First-principles data

GGA-PBEsol predicts that Bi3Sb in Pm has a lattice constant a of 4.644 Å, a lattice constant b of 4.481 Å, a lattice constant c of 6.453 Å, a density of 9.272 g/cm³, a mean distance to the nearest neighbour of 3.023 Å and a β of the conventional cell of 93.05 °. r²SCAN+D3(BJ) predicts that rhombohedral InSe has a lattice constant a of 4.024 Å, a lattice constant c of 25.30 Å, a density of 5.442 g/cm³ and a mean distance to the nearest neighbour of 2.645 Å. When it is measured, a = 4 Å (rhombohedral, X-ray diffraction) and the density is 5.53 g/cm³ (rhombohedral). GGA-PBE predicts that Au4Zn in R-3m has a lattice constant a of 2.929 Å, a lattice constant c of 35.05 Å, a density of 16.32 g/cm³, a mean distance to the nearest neighbour of 2.811 Å, a shortest distance from Zn to its first shell of neighbours of 2.732 Å and a longest distance from Zn to its first shell of neighbours of 2.929 Å. PBE+U predicts that Ag2MnSiO4 in Pmn2_1 has a lattice constant a of 6.377 Å, a lattice constant b of 6.368 Å and a lattice constant c of 5.518 Å. GGA-PBE predicts that BaSrTi2O6 in Pm (external pressure of 2 GPa) has a lattice constant a of 4.006 Å, a lattice constant b of 3.948 Å, a lattice constant c of 7.997 Å, a density of 5.470 g/cm³, a mean distance to the nearest neighbour of 2.060 Å and a shortest distance from Ba to its first shell of neighbours of 2.782 Å. r2SCAN meta-GGA predicts that rock-salt SrSe in Fm-3m (at 1 GPa) has a lattice constant a of 6.233 Å, a density of 4.569 g/cm³, a mean distance to the nearest neighbour of 3.117 Å, a shortest distance from Se to its first shell of neighbours of 3.117 Å, a longest distance from Se to its first shell of neighbours of 3.117 Å and a change in volume of -2.100 %. As measured, SrSe (Fm-3m) at ambient pressure has a density of 4.54 g/cm³. As measured, SrSe (cF8, Fm-3m) at ambient pressure has a = 6.23 Å. r2SCAN meta-GGA predicts that ZrGeO4 in P2_1/m (external pressure of 6 GPa) has a lattice constant a of 6.942 Å, a lattice constant b of 3.570 Å, a lattice constant c of 5.861 Å, a density of 5.783 g/cm³, a mean distance to the nearest neighbour of 1.855 Å and a mean distance from the Ge site to its 6 nearest neighbours of 2.004 Å. PBE+D3(BJ) gives AuScBr4 in C2/m a lattice constant a of 12.54 Å, a lattice constant b of 3.889 Å, a lattice constant c of 7.247 Å, a density of 5.306 g/cm³, a mean distance to the nearest neighbour of 2.682 Å and a β of the conventional cell of 96.24 °. GGA-PBEsol predicts that Sr3Hf2SnO9 in P-3m1 has a lattice constant a of 5.775 Å, a lattice constant c of 7.073 Å, a density of 7.173 g/cm³ and a mean distance to the nearest neighbour of 2.210 Å. GGA-PBEsol predicts that RuO2 in P4_2/mnm (-1% [001] uniaxial strain) has a lattice constant a of 4.483 Å, a lattice constant c of 3.061 Å, a density of 7.183 g/cm³, a mean distance to the nearest neighbour of 1.934 Å, a shortest distance from O to its first shell of neighbours of 1.934 Å and a longest distance from O to its first shell of neighbours of 1.967 Å. As measured, unstrained RuO2 (P42/mnm) has a density of 7.06 g/cm³. As measured, unstrained RuO2 (tetragonal, P42/mnm) has a = 4.51, c = 3.11 Å. GGA-PBEsol predicts that CPb3 in Pm (-3.6% [100] uniaxial strain) has a lattice constant a of 7.671 Å, a lattice constant b of 3.558 Å, a lattice constant c of 12.37 Å, a density of 9.367 g/cm³, a mean distance to the nearest neighbour of 2.483 Å and a shortest distance from C to its first shell of neighbours of 1.286 Å. r2SCAN meta-GGA gives Mg4CBr4 in I4/mmm (external pressure of 1.5 GPa) a lattice constant a of 4.722 Å, a lattice constant c of 15.65 Å, a density of 4.081 g/cm³, a mean distance to the nearest neighbour of 2.555 Å, a shortest distance from Br to its first shell of neighbours of 2.853 Å and a longest distance from Br to its first shell of neighbours of 2.875 Å. GGA-PBEsol predicts that a sheet of FeSe (remark: doubtful) has a lattice constant a of 3.624 Å, a mean distance to the nearest neighbour of 2.285 Å and a height between the outermost atoms of 2.785 Å. PBE+U predicts that ScAg2CoF7 in Imma has a lattice constant a of 7.569 Å, a lattice constant b of 10.73 Å and a lattice constant c of 7.964 Å. Experiment gives it a = 7.497, b = 10.64, c = 7.789 Å (powder, on the paper's own axes). GGA-PBE predicts that Co2B in I4/mcm (+1.5% biaxial strain parallel to (001)) has a lattice constant a of 5.023 Å, a lattice constant c of 4.184 Å, a density of 8.096 g/cm³, a mean distance to the nearest neighbour of 2.127 Å, a shortest distance from B to its first shell of neighbours of 2.092 Å and a longest distance from B to its first shell of neighbours of 2.145 Å. In the lab, unstrained Co2B (I4/mcm) shows a density of 8100 kg/m³. In the lab, unstrained Co2B (tetragonal CuAl2-type, I4/mcm) shows a = 5.02, c = 4.22 Å. PBE+U predicts that Ba3FeNb2O9 in C2/m has a lattice constant a of 10.11 Å, a lattice constant b of 5.896 Å, a lattice constant c of 7.222 Å and a β of the conventional cell of 90.90 °.